TlBiS2 (space group R-3m) | SevenNet-l3i5 (machine-learned potential) | average volume per atom 27.8 Å3/atom; vs observed: volume = 26.59 Å³/atom (295 K, diffraction)
ScYN₂ (space group P4/mmm, #123), under uniaxial strain of +1.6% in the [110] direction | PET-MAD-S 1.6 (machine-learned potential) (remark: without LO-TO splitting) | top zone-centre optical mode 518 cm^-1
NbZrPb₂O₆ (space group Fm-3m, #225) | PBE | DOS within ~0.2 eV of EF 0.391 states/eV per atom
PtS₂ (space group P-3m1, #164), uniaxially strained by +1.6% along [1-100], zero transverse strain | GFN1-xTB (tight binding) | strain-induced change in total energy -54.69 meV per atom | uniaxial stress (+ tensile, − compressive) -0.787 GPa